Computed values

rock-salt cesium fluoride was studied in r2SCAN meta-GGA, where its atomic volume equals 27.4 Å3/atom. Experimentally, CsF (Fm-3m) has a volume of 27.11 Å³/atom (diffraction). Pb2AsTaO6 (Amm2, #38) was studied in DFT (PBEsol), where its atomic volume equals 14.6 Å3/atom. Within PBE+D3(BJ), TiSn2S5Se (P3m1, #156) (+2.25% uniaxial deformation along [0001]) is found to have an atomic volume of 21.9 Å3/atom. Mn2FeSb (F-43m, #216) was studied in MACE-MPA-0 (machine-learned potential), where its atomic volume equals 13.6 Å3/atom. Mg6TeSO12 (R-3, #148) was studied in SevenNet-l3i5 (machine-learned potential), where its atomic volume equals 10.7 Å3/atom. CdMnSe2 (R-3m, #166) was studied in MACE-MPA-0 (machine-learned potential), where its atomic volume equals 22.2 Å3/atom. Ti8CN7 (Cmmm) (+1% biaxial strain in the (001) plane) was studied in r2SCAN meta-GGA, where its atomic volume equals 9.8 Å3/atom. Ge3Si5C4 (P3m1, #156) was studied in DFT (PBEsol), where its atomic volume equals 14.2 Å3/atom. TiCrC2 (R-3m) (+0.5% biaxial strain in the (0001) plane) was studied in DFT (PBEsol), where its atomic volume equals 9.0 Å3/atom. Within DFT (PBE), HfTa2ZrSi4 (Pmm2, #25) is found to have an atomic volume of 17.1 Å3/atom. Ba2PbTiO6 (P4/mmm, #123) (at p = 8 GPa) was studied in MACE-MPA-0 (machine-learned potential), where its atomic volume equals 14.0 Å3/atom. Na3SbAs2Cl2 (Fmm2) (at 3 GPa) was studied in DFT (PBEsol), where its atomic volume equals 21.5 Å3/atom. WNbS4 (P-6m2, #187) was studied in DFT-LDA, where its atomic volume equals 17.6 Å3/atom. ZnIn2SnO6 (P-6m2, #187) was studied in r2SCAN meta-GGA, where its atomic volume equals 12.8 Å3/atom. Within PBE+D3(BJ), Se (R-3m) (at 1 GPa) is found to have an atomic volume of 21.4 Å3/atom. Experimentally, Se (P21/c) at ambient pressure has a volume of 30.13 Å³/atom (diffraction). Within Stillinger-Weber (force field), Hg6Se5Te (P3m1, #156) is found to have an atomic volume of 29.0 Å3/atom. Ni3Ag3Sn2 (Pmm2, #25) was studied in DFT-LDA, where its atomic volume equals 14.8 Å3/atom. tetragonal tungsten disilicide (I4/mmm, #139) (ε_biax = -1% in the (100) plane) was studied in MACE-MPA-0 (machine-learned potential), where its atomic volume equals 13.3 Å3/atom. Measurements on unstrained WSi2 (I4/mmm) find a volume of 13.48 Å³/atom (diffraction). BiTaTe4 (P-6m2, #187) was studied in PBE+D3(BJ), where its atomic volume equals 28.4 Å3/atom. Within MACE-MPA-0 (machine-learned potential), MoAg (Cmmm, #65) is found to have an atomic volume of 16.6 Å3/atom. HfWO5 (Pmn21) (-0.5% biaxial strain in the (010) plane) was studied in DFT-LDA, where its atomic volume equals 13.7 Å3/atom. Within rev-vdW-DF2, NbMo3Se8 (P-6m2, #187) is found to have an atomic volume of 20.8 Å3/atom. Within DFT (PBE), RbAgO (I4/mmm, #139) (ε_biax = -1% in the (001) plane) is found to have an atomic volume of 25.4 Å3/atom. Measurements on unstrained RbAgO (I4/mmm) find a volume of 23.74 Å³/atom (diffraction). TaWReP3 (Cm) was studied in DFT (PBEsol), where its atomic volume equals 14.5 Å3/atom. Within DFT (PBEsol), D019 Ti3Ga (P63/mmc, #194) (ε_biax = -1.5% in the (0001) plane) is found to have an atomic volume of 15.4 Å3/atom. In the lab, unstrained Ti3Ga (P63/mmc) shows a volume of 16.54 Å³/atom (diffraction). Ga2Al3P5 (I-4m2) (at 6 GPa) was studied in r2SCAN meta-GGA, where its atomic volume equals 19.2 Å3/atom. ZrRuGe2Si2 (C2, #5) was studied in MACE-MPA-0 (machine-learned potential), where its atomic volume equals 15.7 Å3/atom. Within PET-OMat-S (machine-learned potential), 2H-zinc sulphide (ε_biax = +1% in the (0001) plane) is found to have an atomic volume of 20.5 Å3/atom. In experiments on unstrained ZnS (P63mc), the volume is 19.81 Å³/atom (diffraction). simple cubic Bi (Pm-3m) was studied in PBE+D3(BJ), where its atomic volume equals 34.2 Å3/atom. As measured, Bi (R-3m) has a volume of 35.38 Å³/atom (diffraction). WZ gallium arsenide was studied in DFT (PBEsol), where its atomic volume equals 22.7 Å3/atom. Experiment gives GaAs (F-43m) a volume of 22.59 Å³/atom (diffraction). Within PET-MAD-S 1.6 (machine-learned potential), chalcopyrite copper gallium diselenide (I-42d, #122) is found to have an atomic volume of 21.9 Å3/atom. In the lab, it shows a volume of 21.76 Å³/atom (293 K, diffraction). Ta3B2Si (P-3m1) (+2.4% uniaxial strain along [0001]) was studied in PET-OMat-S (machine-learned potential), where its atomic volume equals 13.9 Å3/atom.